Compound  Space group  Case  Theory  Average volume per atom [Å^3/atom]  observed
Y2CS  P63/mmc  -  HSE06  19.1  -
Tl4GaSi3Te9  R-3m  -  r2SCAN+rVV10  35.4  -
Ga<sub>2</sub>AlO<sub>4</sub>  Imma  -  r²SCAN  10.3  -
chromium  Im-3m  spin-unpolarized  r²SCAN  11.3  Cr (Im-3m): volume = 11.99 Å³/atom (diffraction)
Sc<sub>2</sub>TiO<sub>5</sub>  Cmc2<sub>1</sub>  -  r²SCAN  12.5  -
SrAg<sub>2</sub>O<sub>4</sub>  I4<sub>1</sub>/a  -  r2SCANh  13.6  -
Li<sub>3</sub>Mn<sub>3</sub>Sn<sub>2</sub>  P-3m1  -  r²SCAN  17.4  -
ScSiTe<sub>3</sub>  R-3  -  r2SCAN+rVV10  30.5  -
K<sub>4</sub>CuIn<sub>5</sub>Se<sub>10</sub>  P-1  -  r2SCAN+rVV10  28.1  -
SnGeTeS  R3m  -  r2SCAN+rVV10  26.3  -
ZnCoRhO<sub>4</sub>  P4<sub>1</sub>22  -  r²SCAN  10.2  -
Co2NiInSn2  Cmmm  -  r²SCAN  17.1  -
Mo2P  P21/m  -  r²SCAN  14.9  -
cesium tetrachloromercurate  P2<sub>1</sub>2<sub>1</sub>2  -  r2SCAN+rVV10  35.7  Cs2HgCl4 (Pnma): volume = 35.14 Å³/atom (diffraction)
beryllium diphosphide  P4<sub>1</sub>2<sub>1</sub>2  -  r²SCAN  16.4  -
α-Zr  P63/mmc  -  r2SCAN+D4  23.4  volume = 23.28 Å³/atom (diffraction)
Li<sub>2</sub>Ti<sub>3</sub>Fe<sub>2</sub>Co<sub>2</sub>Ge<sub>3</sub>  Imm2  -  r2SCAN+rVV10  11.9  -
SrPtBi  F-43m  -  r²SCAN  28.4  -
B<sub>2</sub>OS<sub>2</sub>  P-3m1  -  HSE06  14.4  -
Sn(TeO<sub>3</sub>)<sub>2</sub>  P2<sub>1</sub>/c  -  r2SCAN+rVV10  15.7  -
CsTl3Sn4S6  P21  -  r2SCAN+rVV10  29.1  -
CaCrP<sub>2</sub>O<sub>7</sub>  P2<sub>1</sub>/c  -  r2SCAN+U  12.2  CaCrP2O7 (P-1): volume = 11.85 Å³/atom (diffraction)
Sr<sub>2</sub>IrIn<sub>2</sub>As<sub>3</sub>  P-6m2  -  r²SCAN  26.5  -
AsBrF<sub>2</sub>  Pca2<sub>1</sub>  -  r2SCAN+D4  23.1  -
Li₂CuTaTe₄  P4̄2m  -  r²SCAN  32.5  -
BaLaCuTe<sub>3</sub>  Pnma  -  HSE06  32.1  volume = 32.60 Å³/atom (diffraction)
Ca<sub>2</sub>NiO<sub>4</sub>  Pbam  -  r²SCAN  11.6  -
Al5RhTe3O18  Cmm2  -  r²SCAN  9.8  -
orthorhombic germanium monosulfide  -  -  r²SCAN  22.1  volume = 20.48 Å³/atom (diffraction)
germanium dioxide  C2/c  -  r²SCAN  13.2  GeO2 (P42/mnm): volume = 9.20 Å³/atom (diffraction)
Al<sub>2</sub>SbTe  P4/mmm  -  r²SCAN  24.1  -
CuAg<sub>2</sub>Zn<sub>3</sub>  P4/mmm  -  PBEsol  14.2  -